DFT results

r2SCAN predicts that LuYO₃ [R3̄, #148] has a theoretical band gap of 4.8 eV. Experiment gives bulk PbSe0.5Te0.5 (alloy, Fm-3m) a band gap of 0.3 eV (300 K, optical gap). HSE06 predicts that a (110) slab of ordered PbSe₀.₅Te₀.₅ [P2/m, #10] (3.8 Å film) has a theoretical band gap of 0.8 eV. PBEsol+DMFT gives Ti₂SbTe₂ [R3̄m, #166] a theoretical band gap of 0.0 eV. HSEsol predicts that the (001) surface of SrPtH4 [Immm] (10.5 Å film) has a theoretical band gap of 2.7 eV. HSE12s predicts that a sheet of Hf2PtSe3Te3 [Cm] (2 layers) (remark: doubtful: the cells may differ in a second way, such as a distortion that only some of them made, so their differences needn't come from the stated change) has a theoretical band gap of 0.8 eV. HISS predicts that a (110) slab of full-Heusler AuBa₂Sb (14.3 Å film) has a theoretical band gap of 0.9 eV. Hartree-Fock predicts that HfIn₂SiO₇ [Cm, #8] has a theoretical band gap of 12.8 eV. In the lab, bulk CuGaO2 (R-3m) shows a band gap of 2.55 eV (powder, optical absorption). r2SCAN+D4 predicts that a (101̄0) slab of delafossite copper gallium oxide [R3̄m, #166] (6.9 Å film) has a theoretical band gap of 0.0 eV. PBEsol gives a (112̄0) slab of CuGePS [R3m, #160] (7.5 Å film) a theoretical band gap of 0.4 eV. GW (G0W0@r2SCAN) predicts that Ag₃Sc₃Te₄Se₂ [C2/m, #12] has a theoretical band gap of 1.2 eV. LDA predicts that a (100) slab of Al₄PAs₂Sb [I4̄2m, #121] (5.7 Å film) has a theoretical band gap of 0.4 eV. HISS gives SnSc₅ZrMg [Amm2, #38] a theoretical band gap of 0.0 eV. HISS gives a (001) slab of Zn₂Ti₃N [P4₁32, #213] (8.4 Å film) a theoretical band gap of 0.0 eV. HISS gives a (110) slab of GaCu₂Zr [Fm3̄m, #225] (6.5 Å film) a theoretical band gap of 0.0 eV. mBEEF gives a (001) slab of AlAg₆ [C2/m, #12] (18.8 Å film) a theoretical band gap of 0.0 eV. HSE12s+SOC predicts that TaSi [Pnma] has a theoretical band gap of 0.0 eV. HSE12s predicts that a (101̄0) slab of AlPd₆La₂ [P3̄m1, #164] (19.8 Å film) has a theoretical band gap of 0.0 eV. PBEsol gives the (100) surface of CoPdNi2 [I-4m2] (5.4 Å film) a theoretical band gap of 0.0 eV. BLYP gives a (101̄0) slab of Ga₂Pd₂ScLa [P3̄m1, #164] (3.8 Å film) a theoretical band gap of 0.0 eV. HSE06 gives the (11-20) surface of Sc4GaGeC2 [P-6m2] (6.5 Å film) a theoretical band gap of 0.0 eV. r2SCAN gives Zn₆Mg₂Cs₂As₅P [Fmm2, #42] a theoretical band gap of 0.6 eV. HSE06 gives CrKTe₂ [R3̄m, #166] a theoretical band gap of 0.7 eV. PBEsol gives a slab cut parallel to the (001) plane of Nb₁₁Ta (about 15 Å thick, with Ti for the outermost Nb) a theoretical band gap of 0.0 eV. HISS gives Ta4RuRh3Ga2Al2 [Imm2] a theoretical band gap of 0.0 eV.